Computed values

HfFe4Pd (space group F-43m), +6.75% shear strain between [110] and [001] / HSE06 / electronic DOS in a window of about ±0.2 eV centered on the Fermi energy 0.494 states/eV per atom / spin polarisation of the electronic states near the Fermi level -23.79 % / maximum spin magnetic moment on a single atom 3.111 μ_B / energy relative to the unstrained structure 16.64 meV per atom / shear stress 5.315 GPa
Sn2Ge3S2Se3 (space group R3m), at 1 GPa / PET-MAD-S 1.6 (machine-learned potential) / min. optical phonon freq. at Γ (imag. as negative) 38.87 1/cm
rhombohedral Cd₃HgZn₃Se₇ (space group R3m, #160) / Stillinger-Weber (force field) / bulk modulus B 59 GPa
cubic LiVOsSi (space group F-43m, #216) / r2SCAN / calculated Eg 0.3 eV
trigonal InSnSb (space group P3m1, #156), under uniaxial strain of -0.75% in the [0001] direction / rev-vdW-DF2 / volume per atom 30 Å^3/atom
orthorhombic Ba₂Au₂Sn (space group Immm, #71), (100) biaxial strain, ε = +3% / MACE-MPA-0 (machine-learned potential) / energy relative to the unstrained structure 8.874 meV per atom / average in-plane normal stress (+ tensile, − compressive) 1.428 GPa
hexagonal BaAgP (space group P6₃/mmc, #194) / PBEsol / volume per atom 25 Å^3/atom [expt.: volume = 25.76 Å³/atom (diffraction)]
cubic TaNbMoPd (space group F-43m, #216) / PBEsol / electronic DOS in a window of about ±0.2 eV centered on the Fermi energy 1.116 states/eV per atom / average electron speed at the Fermi level 3.452 10⁵ m/s / Voigt–Reuss–Hill shear modulus 56.37 GPa / VRH-averaged elastic modulus E 156.1 GPa / second-order elastic constant C11 267.1 GPa / second-order elastic constant C12 205.6 GPa
trigonal Sr₂PI (space group P-3m1, #164) / r2SCAN / min. optical phonon freq. at Γ (imag. as negative) 34.21 1/cm
trigonal Ti₃S₂Se₄ (space group P3m1, #156) / r²SCAN+D3(BJ) / volume per atom 21 Å^3/atom
orthorhombic InAl₃AsBi₃ (space group Amm2, #38) / PET-OMat-S (machine-learned potential) (remark: without LO-TO splitting) / highest-frequency Γ mode without LO–TO splitting 305 1/cm
tetragonal Ti₂HfBi (space group P4/mmm, #123) / PBEsol+DMFT / calculated Eg 0.0 eV
L12 MnPt₃, (111) biaxial strain, ε = +1% / MACE-MPA-0 (machine-learned potential) / energy relative to the unstrained structure 3.709 meV per atom / average in-plane normal stress (+ tensile, − compressive) 3.784 GPa
monoclinic PbZn₃TeSSe₂ (space group Cm, #8) / PBEsol+D3 / me* 0.23 m0
hexagonal TiLi₂ (space group P6/mmm, #191) / HSE06 / volume per atom 17 Å^3/atom
Sr2Sc2Si2O (space group I4/mmm) / PBEsol / Voigt–Reuss–Hill shear modulus 47.21 GPa / VRH-averaged elastic modulus E 113.3 GPa / second-order elastic constant C11 148.1 GPa / second-order elastic constant C12 52.35 GPa / second-order elastic constant C13 25.50 GPa / second-order elastic constant C33 89.41 GPa